Ag2B2SSeTe2 (C2) | revTPSS (remark: doubtful: it includes the strain energy of another functional's geometry) | E_form 0.1 eV per atom
Al3CuIr4 (P4/mmm) | MACE-MPA-0 (machine-learned potential) | volume per atom 14 Å^3/atom
Mo3W2 (I4/mmm) | DFT-r2SCAN (remark: without LO-TO splitting) | highest optical phonon frequency at Γ 249 cm⁻¹
MgNb2Ni3 (P4/mmm) | mBEEF | volume per atom 14 Å^3/atom
PrAuPb (P63mc) | optPBE-vdW | E_form -0.7 eV per atom
C2SiTi (P-4m2) | DFT-PBEsol | E_form 0.0 eV per atom
Co4Ge3Nb2SiTa2 (I-42m) | DFT-HSE06 | theoretical band gap Eg 1.7 eV
Mg2HgZn5S8 (P3m1) | PET-OMat-S+D3(BJ) (machine-learned potential) | GH 24.84 GPa | VRH Young's modulus 66.44 GPa | second-order elastic constant C11 102.3 GPa | second-order elastic constant C12 52.71 GPa | second-order elastic constant C13 44.35 GPa | second-order elastic constant C33 126.4 GPa
3R-copper gallium oxide | PBEsol+D3 | volume per atom 11 Å^3/atom; vs experiment: volume 11.32 Å³/atom (diffraction)
LaAlCN2O2 (P3m1) | DFT-r2SCAN (remark: without LO-TO splitting) | highest optical phonon frequency at Γ 2127 cm⁻¹
Se2Te (C2) | r²SCAN+D3(BJ) (remark: doubtful: it relaxed to a cell whose proportions differ from the given one's by over 8%) | theoretical band gap Eg 0.8 eV
Cu2LaP2 (I4/mmm) | DFT-PBEsol | second-order elastic constant C33 130.4 GPa | second-order elastic constant C44 49.38 GPa | Drude ħω_p (rms average over x, y and z) 4.564 eV | free-carrier plasma energy in the ab plane 3.672 eV | Drude plasma energy ħω_p along the c axis 5.958 eV | product of resistivity and electron mean free path, averaged over directions 16.42 10⁻¹⁶ Ω m²
GeLi2MoN4 (I-4), ε_biax = +1% in the (001) plane | PET-OMAD-S (machine-learned potential) | strain energy 0.675 meV/atom | mean in-plane normal stress in the tension-positive convention 0.944 GPa
CuNiZr4 (I422) | DFT-PBEsol | volume per atom 18 Å^3/atom
GeHgNa2SSe3 (Cm) | DFT (LDA) (remark: doubtful: it includes the strain energy of another functional's geometry) | E_form -0.6 eV per atom
Al4FeNi3 (P4/mmm) | EAM (force field) | volume per atom 13 Å^3/atom